Formula  Symmetry  Case  Theory  Remark  Result  lab value
Nb4Ru  R-3m, No. 166  -  r²SCAN  -  spin polarization of the current (negative for minority spin) 0.00 %; smallest principal value of the plasma frequency tensor 5.46 eV; largest principal value of the plasma frequency tensor 6.02 eV; electron mean free path–resistivity product λρ_0 9.9 10⁻¹⁶ Ω m²; ρ × λ (best axis) 9.6 10⁻¹⁶ Ω m²; highest ρλ among the transport axes 10.5 10⁻¹⁶ Ω m²  -
Mg3NiO4  Pm-3m  -  r2SCAN, with HSE06's ε∞  -  total (electronic + ionic) dielectric constant 9.9  -
AgZn2AlO4  I-42m, No. 121  -  an optimally tuned hybrid (PBE-based)  -  tuned SR EXX fraction 40.3 %; WF spread Ω for the orbital used to tune the hybrid 0.73 Å²  -
ZrGe2  Cmcm, No. 63  -  r²SCAN  -  shear modulus 80 GPa; Young's modulus 194 GPa  -
zinc blende CaS  -  -  r²SCAN  -  lattice thermal conductivity along the most conductive direction at room temperature (BTE, r2SCAN) 16.30 W/(m K)  -
Nb2MoO6  P2/c, No. 13  -  r2SCAN+U  -  volume per atom 11.9 A^3/atom  -
V2SiO5  Fddd  -  r2SCAN+U  -  shear modulus 73 GPa; Young's modulus 195 GPa  -
HgInPSe  R3m, No. 160  -  r²SCAN  -  volume per atom 27.4 A^3/atom  -
Ca5CdO6  C2/m  temperature: 300, grain: 20  Boltzmann equation in r2SCAN  -  orientation-averaged phonon thermal conductivity at room temperature from r²SCAN Boltzmann transport calculations 7.98 W/(m K); r2SCAN BTE phonon thermal conductivity κph in the direction of poorest heat conduction at room temperature 7.05 W/(m K); anisotropy factor κ_lat(max)/κ_lat(min) at room temperature from the BTE with the r2SCAN meta-GGA 1.30; average relative linewidth ⟨Γ/ω⟩ at room temperature from the r2SCAN phonon Boltzmann equation 1.87 %; mean phonon thermal conductivity κph at room temperature and 20 nm grain size calculated with the r2SCAN functional 3.61 W/(m K)  -
Ag3SnTe3  P21/c  -  r2SCAN+rVV10  -  mass density 6.47 g cm⁻³; E_hull (compound itself excluded from the hull) 104 meV per atom; E_coh 2.98 eV/atom  -
stannite Cu2BeSnS4  -  -  r²SCAN  -  volume per atom 18.3 A^3/atom  -
AuTe2I  Pmma  -  r2SCAN+rVV10  -  volume per atom 31.0 A^3/atom  volume 30.24 Å³/atom (diffraction)
Ca5Pd6Ge6  Im-3m, No. 229  -  r²SCAN  -  volume per atom 19.9 A^3/atom  volume 19.88 Å³/atom (293 K, diffraction)
CuScSnS3  Cmc2_1, No. 36  -  HSE06  -  calculated Eg 2.01 eV  -
luzonite-type InGa3P4  P-43m  -  HSE06  -  calculated Eg 2.08 eV  -
Mo2GaC MAX phase (10-11) surface  -  -  r²SCAN  -  surface energy 1.95 J m⁻²  -
Ba2SrTi3O9  Cmm2  -  r²SCAN  -  volume per atom 12.6 A^3/atom  -
Sr2Mn2O5  Pbam, No. 55  -  r²SCAN  -  shear modulus 84 GPa; Young's modulus 206 GPa  -
Al4SbAs3  P-43m, No. 215  bands: hse06, direction: fastest, kelvin: 300, field: 100, length: 50, deformation: 0.5  ensemble Monte Carlo (on r2SCAN's valleys corrected by HSE06, with an input set by hand)  with an input chosen by hand  electron mobility parallel to the electric field (Monte Carlo) 1700 cm²/Vs  -
GeO2  Fdd2, No. 43  -  HSE06  -  calculated Eg^dir 5.48 eV  GeO2 (rutile, P42/mnm): band gap 4.68 eV (10 K, optical absorption)
ZnGa2GeN4  I-42m, No. 121  -  DD-r2SCANH with spin-orbit coupling  -  calculated Eg 3.43 eV  ZnGa2GeN4 (alloy, P63mc): band gap 3.02 eV
MgCd2ZnTe4  I-42m, No. 121  -  r²SCAN  -  magnetization M 0.00 μB/atom  -
Mg3UN4  I4/mmm, No. 139  -  r2SCAN with the gap of HSE06, with independent particles  -  film extinction coefficient at 365 nm 0.06; film refractive index at 365 nm 3.04  -
Hf3TaN2  Cmcm  -  r2SCAN, from the optical spectrum  -  Drude plasma energy ħω_p 4.25 eV  -
Zn4Te3S  R3m, No. 160  -  r²SCAN  -  volume per atom 26.3 A^3/atom  -
CsAgTe2  C2/m, No. 12  -  r2SCAN's bands fitted to HSE06's (with spin-orbit coupling)  -  bandgap of the input band structure (HSE06 with SOC) 0.70 eV  -
RaSrDy4O8  Pmc2_1, No. 26  -  PBE0  -  mass density 8.44 g cm⁻³; E_hull (compound itself excluded from the hull) 14 meV per atom  -
Nb3AlC2  P6_3/mmc, No. 194  -  PBEsol  -  mass density 6.91 g cm⁻³; E_hull (compound itself excluded from the hull) -11 meV per atom; density of states at the Fermi energy 0.28 per eV per atom  -
MgHgSe2  I-42d, No. 122  -  r²SCAN  -  formation energy per atom -0.85 eV/atom  -
Cu8As  I4/mmm, No. 139  -  r²SCAN  -  volume per atom 12.0 A^3/atom  -
HfGeSe  P4/nmm, No. 129  -  r²SCAN  -  volume per atom 18.8 A^3/atom  volume 18.61 Å³/atom (diffraction)
TiFe6Al6  Immm, No. 71  -  r²SCAN  -  magnetization M 0.92 μB/atom  -